Calculated properties

Q: What does r²SCAN+rVV10 give for Sc3RhS6 in C2/c?
A: The shear modulus is 39 GPa and the Young's modulus is 98 GPa.

Task: estimate the r²SCAN+rVV10 result for Cu7Te6 in P-3m1.
Answer: volume 22.0 Å³/atom

Task: estimate the HSEsol result for BCuHg23Mg7S32 in Cm.
Answer: net moment 0.00 μB/atom

Task: estimate the r2SCAN result for the Al6Nb3Sc4Zr (11-23) surface in P6mm.
Answer: surface energy 1.91 J/m2

Q: What does r2SCAN give for C2Sc3 in C2/m?
A: The shear modulus is 68 GPa and the Young's modulus is 166 GPa.

Q: What does r²SCAN+rVV10 give for Be2CuGaHgTe5 in P2_1?
A: The energy of formation is -0.32 eV/atom.

Task: estimate the optB86b-vdW result for Li4O3Rb2 in I4/mmm.
Answer: energy of formation -1.65 eV/atom

Task: estimate the r²SCAN+rVV10 result for BiI3Ra3 in Pm-3m.
Answer: shear modulus 11 GPa and Young's modulus 29 GPa

Q: What does r2SCAN give for Ti3CH2 in R3m?
A: The density is 4.34 g/cm³, the energy above competing phases is 59 meV/atom, the cohesive energy is 5.03 eV/atom and the states at Fermi level is 0.44 per eV per atom.

When Li2SnTeO6 (Pnn2) is measured, the volume is 10.89 Å³/atom (diffraction).
Q: What does r²SCAN+rVV10 give for Li2SnTeO6 in Pnn2?
A: The volume is 10.8 Å³/atom.

Task: estimate the r2SCAN result for C3Se6Zr7 in C2/m.
Answer: net moment 0.00 μB/atom

Q: What does PBEsol give for BBeMn15Ni47 in Imm2?
A: The density is 8.81 g/cm³, the energy above competing phases is 33 meV/atom and the states at Fermi level is 1.07 per eV per atom.